Calculations on Mg2Pd3Sb in P-3m1 with PET-OMat-S (machine-learned potential) yield a V/N of 17.0 Å^3/atom.
Calculations on YGaTe3 in Cmc21 with HSE06+D3(BJ) yield a V/N of 32.0 Å^3/atom.
With r²SCAN-L, we obtain for TiMo2Pt2Al3 in P4mm a V/N of 15.2 Å^3/atom.
Calculations on GaAlS2Se in Cm (+1% biaxial strain in the (100) plane) with SG4 yield a V/N of 22.7 Å^3/atom.
Calculations on baddeleyite-type TiO2 in P21/c (-1.5% biaxial strain in the (001) plane) with HSE06 hybrid DFT yield a V/N of 9.4 Å^3/atom. When unstrained TiO2 (P21/c) is measured, the volume is 8.68 Å³/atom (diffraction).
With rMS-RPBEl, we obtain for Ta2Hf5 in I4/mmm a V/N of 20.9 Å^3/atom.
Calculations on Al2C in P6_3/mmc with SevenNet-0 (machine-learned potential) yield a V/N of 13.0 Å^3/atom.
Calculations on Rb2InBiBrCl5 in P1 with HSE06 hybrid DFT yield a V/N of 37.1 Å^3/atom.
With r2SCAN meta-GGA, we obtain for A15 V3Pt (under uniaxial strain of +1.5% in the [110] direction) a V/N of 13.8 Å^3/atom. As measured, unstrained V3Pt (Pm-3n) has a volume of 13.95 Å³/atom (diffraction).
With GGA-PBEsol, we obtain for Sr4SeTeS2 in Cmmm a V/N of 29.9 Å^3/atom.
With rVV10, we obtain for Sb6S2Se2Te5 in C2/m a V/N of 31.3 Å^3/atom.
With PET-MAD-S 1.6 (machine-learned potential), we obtain for AcSBr in P4/nmm (under uniaxial strain of +2.4% in the [001] direction) a V/N of 31.8 Å^3/atom.